Within HSEsol, marcasite-type RuAs2 (under 8 GPa) is found to have a calculated smallest direct gap of 1.451 eV.

Within r²SCAN+SOC, CdS (P63mc) (lattice parameters set to CdSe values) is found to have a calculated smallest direct gap of 1.288 eV. In experiments on unstrained CdS (hexagonal, P63mc), the band gap is 2.42 eV.

Within PBE0@PBE, ordered Sn0.25Ge0.25Si0.5O2 (Pmmm) (under biaxial strain of +3% in the (001) plane, other dimensions fixed) is found to have a calculated smallest direct gap of 3.869 eV.

Within LDA, Cd2SeTe (P-4m2) is found to have a calculated smallest direct gap of 0.356 eV.

Within HSE06, vacancy-ordered double perovskite PtCs2Cl6 (Fm-3m) is found to have a calculated smallest direct gap of 3.434 eV. Measurements on it find an optical gap of 2.16 eV (powder).

Si2N2O (Cmc21) was studied in LDA, where its calculated smallest direct gap equals 4.871 eV.

Within PBEsol, SnSi6C7 (R3m) is found to have a calculated smallest direct gap of 2.070 eV.

Within r2SCAN, Li3SrAlTe4 (P-43m) (+2% biaxial strain in the (001) plane, other dimensions held) is found to have a calculated smallest direct gap of 1.729 eV.